Computed values

DFT (r2SCAN) gives K1 O2 Sm1 (R-3m, #166) a shear modulus G of 49 GPa and a Young's modulus of elasticity of 123 GPa. HSE06+D3 predicts that Ag3 Ga2 In1 S6 (I-4, #82) has a theoretical band gap Eg of 2.0 eV. DFT (r2SCAN) predicts that Co1 F40 Ga8 Sn7 (C2, #5) has an atomic volume of 14 Å³/atom. a hydrogen-like model (on r2SCAN+rVV10's band mass) predicts that the point defect Li_i in Ga1 Hg1 Sb1 Te1 (R3m, #160) (remark: a hydrogen-like estimate) has a donor level below the CBM of 0.00 eV and a deepest defect level measured from the nearest band edge of 0.00 eV. DFT (r2SCAN) gives Al3 Ca2 Pd4 (Cmce, #64) a ρph(300 K) along the best-conducting direction (r2SCAN) of 24.24 μΩ cm, a ratio of the largest to the smallest principal resistivity calculated with r2SCAN of 1.42, a r2SCAN electron-phonon resistivity at 77 K in the Ziman approximation of 4.78 μΩ cm, a temperature coefficient of the phonon-limited resistivity at room temperature in r2SCAN of 0.361 % per K, a r2SCAN Drude scattering time τ at room temperature of 12.2 fs and an unscreened plasma frequency ωp from the r²SCAN functional of 3.79 eV. DFT (r2SCAN) predicts that Ba2CaIrO6 (Fm-3m) has a volumetric mass density of 6.83 g cm⁻³, a formation energy with respect to competing phases of -97 meV per atom and a cohesive energy per atom of 5.41 eV/atom. r2SCANh gives Ge1 Pt1 Se1 (Pca21, #29) a theoretical minimum direct band gap of 1.63 eV, a theoretical energy gap including spin-orbit interaction of 1.01 eV, a volumetric mass density of 10.44 g cm⁻³ and a formation energy with respect to competing phases of -193 meV per atom. Measurements on it find a density of 10.57 g/cm³ (X-ray density). an optimally tuned hybrid (PBE-based, with a spin-orbit correction) gives Cu2MgSiS4 (Pmn21) a theoretical smallest vertical gap minus fundamental gap at the optimally tuned hybrid level of 0.00 eV. DFT (r2SCAN) predicts that the (100) surface of Mg2GeO4 (Fd-3m) has a VBM depth below vacuum of 7.7 eV. DFT (r2SCAN) gives Ba2 In1 Sb1 Te5 (Pnma, #62) an atomic volume of 38 Å³/atom. Measurements on Ba2 In1 Sb1 Te5 (Pnma) find a volume of 35.34 Å³/atom (153 K, diffraction). DFT (r2SCAN) predicts that Bi2Mg4O9 (P-3c1) (remark: no self-trapped carrier was found) has an energy gain on self-trapping of an excess electron of 0.00 eV. DFT (r2SCAN) gives Ti2AlC MAX phase (P63/mmc) a shear modulus G of 124 GPa and a Young's modulus of elasticity of 289 GPa. Experimentally, it has a shear modulus of 119 GPa (MAX phase, hexagonal) and a Young's modulus of 277 GPa (polycrystal, ultrasonic speeds of sound). DFT (r2SCAN) gives Au6 Cu5 (I4/mmm, #139) a mean energy for a set of vacant lattice sites of 0.59 eV. DFT (r2SCAN) predicts that a (0 0 1) slab of B2 Co1 Fe4 Si1 (I4/mcm, #140) has a ΔE_O* (r2SCAN) of -0.49 eV. DFT (r2SCAN) gives Al4 Mn3 Ru1 (Pmma, #51) a B0 of 104 GPa. DFT (r2SCAN) gives a (2 2 1) slab of L12 YAl3 (Pm-3m, #221) a work function of 3.8 eV. DFT (r2SCAN) predicts that Ho6 O12 W1 (R-3, #148) (remark: 4f moments left out) has a net magnetic moment μ of 0.0 Bohr magnetons per atom. DFT (r2SCAN) gives the (001) surface of Cu5Ga9Se16 (P-4m2) (remark: may be polar) an E_surf of 0.5 J/m². DFT (r2SCAN) predicts that a (1 1 2) slab of Sn1 Sr2 (Pnma, #62) has an E_surf of 0.6 J/m². DFT (PBEsol) predicts that Ba1 Mg12 (I4/mmm, #139) has a shear modulus G of 23 GPa and a Young's modulus of elasticity of 57 GPa. DFT (r2SCAN) gives a (1 1 2) slab of P1 Pd5 Sn1 (P4/mmm, #123) a work function of 4.8 eV. hybrid DFT (HSE06) predicts that Bi1 Ga1 O3 (Pcca, #54) has a theoretical minimum direct band gap of 3.18 eV, a theoretical energy gap including spin-orbit interaction of 2.96 eV, a volumetric mass density of 7.74 g cm⁻³ and a formation energy with respect to competing phases of 15 meV per atom. DFT (r2SCAN) predicts that Sc4AgCd3 (P4/mmm) has an atomic volume of 21 Å³/atom. DFT (r2SCAN) predicts that the (0001) surface of Hf6In2N (P-3m1) has a work function of 4.2 eV.